Computed values

Pb8S6SeTe (R-3m), -1% [0001] uniaxial strain by GGA-PBE => elastic strain energy 0.454 meV/atom, tension-positive uniaxial stress -0.488 GPa
Sb4S3Se3 (Pmc21), +3.6% [001] uniaxial strain by PBE+D3(BJ) => longest S bond length in the first coordination shell 2.678 Å, mean transverse strain ε_trans -0.611 %
In7GaTeSe7 (P3m1) by r²SCAN+rVV10 => ΔH_f -0.61 eV atom⁻¹
Co2PtNiSi4 (Pm), at a pressure of 4.5 GPa by PET-OMat-S (machine-learned potential) => volume 12.5 Å3/atom
In2GaPAs2 (P3m1) by GGA-PBE => volume 26.8 Å3/atom
SrZrZn4Sb4 (P2/m), +3% (001) biaxial strain by revTPSS => mean density of states in a window of roughly ±0.2 eV centred on E_F 0.502 states/eV per atom
GeSi3 (Imm2), +0.5% biaxial strain in the (010) plane by GFN1-xTB (tight binding) (remark: without LO-TO splitting) => highest phonon wavenumber at q = 0 (without LO–TO splitting) 430 1/cm; vs experiment: Si0.75Ge0.25 (diamond-type random alloy, Fd-3m): highest zone-centre phonon 502 cm⁻¹ (film, 300 K, Raman scattering)
Ga4AlP5 (I-4), in the unit cell of Ga4AlAs5 by HSE06@PBE => computed E_g (direct) 1.937 eV
CdSnO3 (cadmium metastannate) (C2/m), +2.4% strain along [010], no Poisson relaxation by GGA-PBE => electron effective mass 0.19 m_0
ZrTiO4 (zirconium titanate) (I-4m2), +1% (001) biaxial strain by PET-OMat-S+D3(BJ) (machine-learned potential) => volume 13.0 Å3/atom
CdZrO2Br2 (P4mm) by PBE+rVV10L => electron effective mass 0.42 m_0
KGaHg2 (F-43m) by SCAN => ΔH_f -0.02 eV atom⁻¹
InAl3PAs3 (Pm), -2.4% strain along [001], no Poisson relaxation by GGA-PBEsol => harmonic mean of the directional hole effective masses 0.247 m_0, elastic strain energy 5.465 meV/atom, tension-positive uniaxial stress -3.047 GPa
rhombohedral bismuth iron oxide (R3c), at a pressure of 5 GPa by GGA-PBE => volume 12.3 Å3/atom; vs experiment: BiFeO3 (R3c) at ambient pressure: volume 12.48 Å³/atom (diffraction)
InAl2N3 (P63mc), +3.38% [1-100]/[0001] shear strain by GGA-PBEsol => elastic strain energy 3.057 meV/atom, shear stress component 2.402 GPa
TlO4Cl (F-43m), +3% (001) biaxial strain by LDA => elastic strain energy 4.347 meV/atom, average in-plane normal stress (+ tensile, − compressive) 1.307 GPa